DFT results

## ZrAl8C7 (R-3m)
r²SCAN results
volume per atom: 11.7 Å³ per atom

## rocksalt thallium monochloride (Fm-3m)
HSEsol results
volume per atom: 32.3 Å³ per atom
experiment: TlCl (Pm-3m): volume = 29.68 Å³/atom (diffraction)

## Mn3Sb2 (Ibam)
r²SCAN results
volume per atom: 21.4 Å³ per atom

## CrAu2 (Pnma)
r²SCAN results
volume per atom: 16.8 Å³ per atom

## NdBi2O4Cl (P4/mmm)
PBE results
volume per atom: 18.1 Å³ per atom
experiment: volume = 17.16 Å³/atom (diffraction)

## Ag4CoO4 (P42/nmc)
r²SCAN results
volume per atom: 19.9 Å³ per atom

## RbTlO2 (I-42d)
r²SCAN results
volume per atom: 20.1 Å³ per atom

## ZnMn2FeO4 (Cmmm)
r2SCAN+U results
volume per atom: 10.5 Å³ per atom

## KSb (P3121)
HSEsol results
volume per atom: 39.3 Å³ per atom
experiment: KSb (P21/c): volume = 37.39 Å³/atom (diffraction)

## Li2FeO3 (Cc)
PBE+U results
volume per atom: 8.7 Å³ per atom

## MnTi(BO3)2 (R-3)
r2SCAN+U results
volume per atom: 9.6 Å³ per atom

## KMnO2 (Pmn21)
PBE0 results
volume per atom: 13.4 Å³ per atom

## MgMnSiO4 (magnesium manganese orthosilicate) (Pnma)
r2SCAN+U results
volume per atom: 11.1 Å³ per atom

## NiMn2SbO6 (P1)
PBE+U results
volume per atom: 11.5 Å³ per atom

## RbNiPdF5 (Pmmm)
r2SCAN+U results
volume per atom: 16.2 Å³ per atom

## EuMg2As2 (P-3m1)
PBE results
volume per atom: 24.4 Å³ per atom

## V2F9 (R-3)
r2SCAN+U results
volume per atom: 17.3 Å³ per atom

## SrCaBrClF2 (P4mm)
r2SCAN+rVV10 results
volume per atom: 19.2 Å³ per atom

## RbPd3TlPb4 (P6/mmm)
r²SCAN results
volume per atom: 28.6 Å³ per atom

## ThIr (Pnma)
r²SCAN results
volume per atom: 23.5 Å³ per atom

## Th4Ir4Pd3Pt (Pmmm)
r²SCAN results
volume per atom: 20.2 Å³ per atom

## Mg(OH)F (magnesium hydroxide fluoride) (P21/m)
vdW-DF3-opt2 results
volume per atom: 10.0 Å³ per atom
experiment: Mg(OH)F (Pnma): volume = 9.10 Å³/atom (diffraction)

## MoMn2Co3As3 (Imm2)
r²SCAN results
volume per atom: 14.4 Å³ per atom

## CaHfO3 (calcium hafnium oxide) (Imma)
r2SCANh results
volume per atom: 12.8 Å³ per atom

## NiMn2Cr2Se6 (R-3)
r²SCAN results
volume per atom: 19.6 Å³ per atom

## Ba2FeRuO6 (Fm-3m)
r²SCAN results
volume per atom: 12.9 Å³ per atom

## MnPd2Ga4 (P42/mmc)
r²SCAN results
volume per atom: 15.3 Å³ per atom

## Ag3F2 (R-3)
HSE06 results
volume per atom: 17.3 Å³ per atom

## KYPt2As2 (P63/mmc)
r²SCAN results
volume per atom: 23.4 Å³ per atom

## NbI2 (niobium(II) iodide) (F-43m)
r2SCAN+rVV10 results
volume per atom: 29.4 Å³ per atom

## KAgO2 (Cmcm)
r2SCAN+rVV10 results
volume per atom: 17.9 Å³ per atom

## CaCu4P2 (R-3m)
r2SCAN+rVV10 results
volume per atom: 14.5 Å³ per atom